## CoNiTa4 (P4/mmm), 1 + 1 superlattice
DFT (PBEsol) results
DOS within ~0.4 eV of EF: 1.161 states/eV per atom
electron spin polarization in an energy window around EF: 5.85 %
maximum site-projected spin moment: 0.652 μB

## hexagonal GaInO3 (P63/mmc)
SevenNet-l3i5+D3(BJ) (machine-learned potential) results
mean atomic volume: 11.8 Å³/atom
observed: volume = 11.42 Å³/atom (diffraction)